Simulation summary

GW (G0W0 from PBE) run on MgO (space group Fm-3m), -1.5% biaxial strain in the (001) plane finished: computed smallest valence-to-conduction band gap at the same k-point = 7.361 eV; vs measured: unstrained MgO (Fm-3m): band gap 7.77 eV (reflectance)
optB88-vdW run on monoclinic TaTiMo2 (space group P2/m) finished: E_f = -0.10 eV per atom